Calculations on Ca$_3$GeO$_5$ (I4/mcm, tetragonal) with r2SCAN yield a second-order elastic constant C$_{33}$ of 185.9 GPa, a second-order elastic constant C$_{44}$ of 68.32 GPa, a Hill-averaged Poisson ratio of 0.247, a longitudinal sound velocity v$_l$ (polycrystalline) of 6.729 km/s, a polycrystalline transverse sound velocity of 3.901 km/s and an elastic Debye temperature θ$_D$ of 550.6 K. With PBEsol, we obtain for CaPtN (P4$_2$/mmc, tetragonal) a second-order elastic constant C$_{33}$ of 118.7 GPa, a second-order elastic constant C$_{44}$ of 34.17 GPa, a Hill-averaged Poisson ratio of 0.308, a longitudinal sound velocity v$_l$ (polycrystalline) of 4.731 km/s, a polycrystalline transverse sound velocity of 2.491 km/s and an elastic Debye temperature θ$_D$ of 326.1 K. Calculations on ordered ZnS$_{0.75}$Se$_{0.25}$ (P$\bar{4}$m2, tetragonal) with N12 yield a second-order elastic constant C$_{33}$ of 102.4 GPa, a second-order elastic constant C$_{44}$ of 47.15 GPa, a Hill-averaged Poisson ratio of 0.301, a longitudinal sound velocity v$_l$ (polycrystalline) of 5.162 km/s, a polycrystalline transverse sound velocity of 2.752 km/s and an elastic Debye temperature θ$_D$ of 337.3 K. With PBEsol, we obtain for ZrPd8 (I4/mmm) a second-order elastic constant C$_{33}$ of 248.8 GPa, a second-order elastic constant C$_{44}$ of 99.31 GPa, a Hill-averaged Poisson ratio of 0.344, a longitudinal sound velocity v$_l$ (polycrystalline) of 5.005 km/s, a polycrystalline transverse sound velocity of 2.441 km/s and an elastic Debye temperature θ$_D$ of 330.7 K. Calculations on Hf3Pb2 (P4/mbm) with PBEsol yield a second-order elastic constant C$_{33}$ of 153.0 GPa, a second-order elastic constant C$_{44}$ of 73.10 GPa, a Hill-averaged Poisson ratio of 0.306, a longitudinal sound velocity v$_l$ (polycrystalline) of 3.584 km/s, a polycrystalline transverse sound velocity of 1.895 km/s and an elastic Debye temperature θ$_D$ of 223.1 K. Calculations on TaGe$_2$ (P6$_2$22, hexagonal) with HSE06 yield a second-order elastic constant C$_{33}$ of 442.8 GPa, a second-order elastic constant C$_{44}$ of 115.8 GPa, a Hill-averaged Poisson ratio of 0.208, a longitudinal sound velocity v$_l$ (polycrystalline) of 5.423 km/s, a polycrystalline transverse sound velocity of 3.292 km/s and an elastic Debye temperature θ$_D$ of 430.1 K. With rev-vdW-DF2, we obtain for ZrSHCl (R3m) a second-order elastic constant C$_{33}$ of 47.24 GPa, a second-order elastic constant C$_{44}$ of 10.76 GPa and a Hill-averaged Poisson ratio of 0.248. Calculations on Ta$_2$NbMo$_5$ (I4/mmm, tetragonal) with HSE06 yield a second-order elastic constant C$_{33}$ of 456.3 GPa, a second-order elastic constant C$_{44}$ of 77.29 GPa, a Hill-averaged Poisson ratio of 0.327, a longitudinal sound velocity v$_l$ (polycrystalline) of 5.711 km/s, a polycrystalline transverse sound velocity of 2.896 km/s and an elastic Debye temperature θ$_D$ of 382.0 K. Calculations on CSe$_2$ (P4$_2$/mnm, tetragonal) (at 1.5 gigapascals) with r2SCAN+D3(BJ) yield a second-order elastic constant C$_{33}$ of 21.06 GPa, a second-order elastic constant C$_{44}$ of 6.81 GPa and a Hill-averaged Poisson ratio of 0.381. With r2SCAN, we obtain for MgCu$_2$HfTe$_4$ (I$\bar{4}$2m, tetragonal) a second-order elastic constant C$_{33}$ of 66.24 GPa, a second-order elastic constant C$_{44}$ of 15.26 GPa, a Hill-averaged Poisson ratio of 0.371, a longitudinal sound velocity v$_l$ (polycrystalline) of 3.402 km/s, a polycrystalline transverse sound velocity of 1.541 km/s and an elastic Debye temperature θ$_D$ of 166.8 K. Calculations on Li2Nb2SeTe3 (P3m1) (at 4 GPa) with PBEsol yield a second-order elastic constant C$_{33}$ of 110.6 GPa, a second-order elastic constant C$_{44}$ of 53.24 GPa, a Hill-averaged Poisson ratio of 0.244, a longitudinal sound velocity v$_l$ (polycrystalline) of 4.538 km/s, a polycrystalline transverse sound velocity of 2.642 km/s and an elastic Debye temperature θ$_D$ of 323.0 K. Calculations on VRu$_8$ (I4/mmm, tetragonal) with PBEsol yield a second-order elastic constant C$_{33}$ of 482.2 GPa, a second-order elastic constant C$_{44}$ of 220.2 GPa, a Hill-averaged Poisson ratio of 0.279, a longitudinal sound velocity v$_l$ (polycrystalline) of 6.792 km/s, a polycrystalline transverse sound velocity of 3.764 km/s and an elastic Debye temperature θ$_D$ of 526.1 K. Calculations on portlandite (CaH$_2$O$_2$) with rVV10 yield a second-order elastic constant C$_{33}$ of 52.53 GPa, a second-order elastic constant C$_{44}$ of 13.45 GPa and a Hill-averaged Poisson ratio of 0.262. Experimentally, it has a C33 of 35.4 GPa (single crystal, Brillouin scattering), a C44 of 12 GPa (portlandite, single crystal, Brillouin spectroscopy) and a Poisson's ratio of 0.225 (portlandite, polycrystal average from single-crystal elastic constants, Brillouin spectroscopy). Calculations on GaBAs$_2$ (P$\bar{4}$m2, tetragonal) with optB88-vdW yield a second-order elastic constant C$_{33}$ of 161.1 GPa, a second-order elastic constant C$_{44}$ of 71.71 GPa, a Hill-averaged Poisson ratio of 0.204, a hardness (Vickers, empirical estimate) of 9.300 GPa, a longitudinal sound velocity v$_l$ (polycrystalline) of 5.727 km/s and a polycrystalline transverse sound velocity of 3.491 km/s. With PBEsol, we obtain for YB$_2$ (P6/mmm, hexagonal) (using the NpB$_2$ cell parameters) a second-order elastic constant C$_{33}$ of 393.4 GPa, a second-order elastic constant C$_{44}$ of 194.4 GPa, a Hill-averaged Poisson ratio of 0.232, a longitudinal sound velocity v$_l$ (polycrystalline) of 8.789 km/s, a polycrystalline transverse sound velocity of 5.189 km/s and an elastic Debye temperature θ$_D$ of 783.7 K. With r2SCAN, we obtain for Cs$_2$SnBr$_4$I$_2$ (I4/mmm, tetragonal) (using the Cs$_2$SnCl$_4$I$_2$ cell parameters) a second-order elastic constant C$_{33}$ of 22.67 GPa, a second-order elastic constant C$_{44}$ of 12.97 GPa, a Hill-averaged Poisson ratio of 0.345, a longitudinal sound velocity v$_l$ (polycrystalline) of 2.455 km/s, a polycrystalline transverse sound velocity of 1.193 km/s and an elastic Debye temperature θ$_D$ of 120.1 K. With r2SCAN, we obtain for Sc$_4$RhAu$_2$Ga (R$\bar{3}$m, rhombohedral) a second-order elastic constant C$_{33}$ of 194.5 GPa, a second-order elastic constant C$_{44}$ of 35.28 GPa, a Hill-averaged Poisson ratio of 0.347, a longitudinal sound velocity v$_l$ (polycrystalline) of 4.445 km/s, a polycrystalline transverse sound velocity of 2.149 km/s and an elastic Debye temperature θ$_D$ of 271.5 K. With PBEsol, we obtain for Cu2ScInO4 (R-3m) a second-order elastic constant C$_{33}$ of 366.6 GPa, a second-order elastic constant C$_{44}$ of 18.89 GPa, a Hill-averaged Poisson ratio of 0.365, a longitudinal sound velocity v$_l$ (polycrystalline) of 5.957 km/s, a polycrystalline transverse sound velocity of 2.744 km/s and an elastic Debye temperature θ$_D$ of 390.7 K. With PBEsol, we obtain for ScB$_6$As$_7$ (R3, rhombohedral) (using the AlB$_6$As$_7$ cell parameters) a second-order elastic constant C$_{33}$ of 252.3 GPa, a second-order elastic constant C$_{44}$ of 34.18 GPa, a Hill-averaged Poisson ratio of 0.376, a longitudinal sound velocity v$_l$ (polycrystalline) of 5.852 km/s, a polycrystalline transverse sound velocity of 2.607 km/s and an elastic Debye temperature θ$_D$ of 356.7 K. Calculations on Ir$_3$Al$_3$Si (R$\bar{3}$m, rhombohedral) with PBEsol yield a second-order elastic constant C$_{33}$ of 348.1 GPa, a second-order elastic constant C$_{44}$ of 72.89 GPa, a Hill-averaged Poisson ratio of 0.328, a longitudinal sound velocity v$_l$ (polycrystalline) of 5.345 km/s, a polycrystalline transverse sound velocity of 2.701 km/s and an elastic Debye temperature θ$_D$ of 368.8 K. With PBEsol, we obtain for NaZn$_2$AlSe$_4$ (I$\bar{4}$2m, tetragonal) a second-order elastic constant C$_{33}$ of 58.26 GPa, a second-order elastic constant C$_{44}$ of 21.15 GPa, a Hill-averaged Poisson ratio of 0.360, a longitudinal sound velocity v$_l$ (polycrystalline) of 4.125 km/s, a polycrystalline transverse sound velocity of 1.930 km/s and an elastic Debye temperature θ$_D$ of 223.4 K. Calculations on SrRu$_2$Ge$_2$ (I4/mmm, tetragonal) with PBEsol yield a second-order elastic constant C$_{33}$ of 120.6 GPa, a second-order elastic constant C$_{44}$ of 55.52 GPa, a Hill-averaged Poisson ratio of 0.247, a longitudinal sound velocity v$_l$ (polycrystalline) of 4.636 km/s, a polycrystalline transverse sound velocity of 2.686 km/s and an elastic Debye temperature θ$_D$ of 334.1 K. With HSE06, we obtain for Sr$_3$Sc$_2$O$_5$Te (P4/mmm, tetragonal) a second-order elastic constant C$_{33}$ of 111.4 GPa, a second-order elastic constant C$_{44}$ of 41.29 GPa, a Hill-averaged Poisson ratio of 0.266, a longitudinal sound velocity v$_l$ (polycrystalline) of 5.608 km/s, a polycrystalline transverse sound velocity of 3.164 km/s and an elastic Debye temperature θ$_D$ of 404.7 K. Calculations on Ba$_2$BiI (P4/mmm, tetragonal) with r2SCAN yield a second-order elastic constant C$_{33}$ of 78.88 GPa, a second-order elastic constant C$_{44}$ of 8.60 GPa, a Hill-averaged Poisson ratio of 0.260, a longitudinal sound velocity v$_l$ (polycrystalline) of 2.813 km/s, a polycrystalline transverse sound velocity of 1.601 km/s and an elastic Debye temperature θ$_D$ of 148.1 K. With PBEsol, we obtain for Ba$_2$OTe (P4/nmm, tetragonal) a second-order elastic constant C$_{33}$ of 75.68 GPa, a second-order elastic constant C$_{44}$ of 10.37 GPa, a Hill-averaged Poisson ratio of 0.314, a longitudinal sound velocity v$_l$ (polycrystalline) of 3.316 km/s, a polycrystalline transverse sound velocity of 1.728 km/s and an elastic Debye temperature θ$_D$ of 183.4 K. As measured, it has a Debye temperature of 158 K (calorimetric, T^3 term of heat capacity). Calculations on YScCO (R$\bar{3}$m, rhombohedral) with PBEsol yield a second-order elastic constant C$_{33}$ of 249.7 GPa, a second-order elastic constant C$_{44}$ of 61.66 GPa, a Hill-averaged Poisson ratio of 0.284, a longitudinal sound velocity v$_l$ (polycrystalline) of 7.309 km/s, a polycrystalline transverse sound velocity of 4.015 km/s and an elastic Debye temperature θ$_D$ of 538.7 K. With r2SCAN, we obtain for Ba$_2$CaSb$_2$ (P$\bar{3}$m1, trigonal) (using the Ba$_2$SrSb$_2$ cell parameters) a second-order elastic constant C$_{33}$ of 43.42 GPa, a second-order elastic constant C$_{44}$ of 15.44 GPa, a Hill-averaged Poisson ratio of 0.380, a longitudinal sound velocity v$_l$ (polycrystalline) of 2.788 km/s, a polycrystalline transverse sound velocity of 1.226 km/s and an elastic Debye temperature θ$_D$ of 117.5 K. Calculations on PdPbF6 (R-3m) with r2SCAN yield a second-order elastic constant C$_{33}$ of 151.0 GPa, a second-order elastic constant C$_{44}$ of 25.58 GPa, a Hill-averaged Poisson ratio of 0.358, a longitudinal sound velocity v$_l$ (polycrystalline) of 3.872 km/s, a polycrystalline transverse sound velocity of 1.820 km/s and an elastic Debye temperature θ$_D$ of 257.2 K. With HSE06, we obtain for CaTa7O9 (P4/mmm) a second-order elastic constant C$_{33}$ of 416.8 GPa, a second-order elastic constant C$_{44}$ of 77.24 GPa, a Hill-averaged Poisson ratio of 0.275, a longitudinal sound velocity v$_l$ (polycrystalline) of 6.013 km/s, a polycrystalline transverse sound velocity of 3.351 km/s and an elastic Debye temperature θ$_D$ of 479.2 K. With PBEsol, we obtain for ZrVNbSb (I4/mmm, tetragonal) a second-order elastic constant C$_{33}$ of 242.6 GPa, a second-order elastic constant C$_{44}$ of 30.65 GPa, a Hill-averaged Poisson ratio of 0.348, a longitudinal sound velocity v$_l$ (polycrystalline) of 5.020 km/s, a polycrystalline transverse sound velocity of 2.421 km/s and an elastic Debye temperature θ$_D$ of 307.6 K. With r2SCAN+rVV10, we obtain for Pb2SSe (R3m) a second-order elastic constant C$_{33}$ of 50.88 GPa, a second-order elastic constant C$_{44}$ of 16.17 GPa and a Hill-averaged Poisson ratio of 0.322.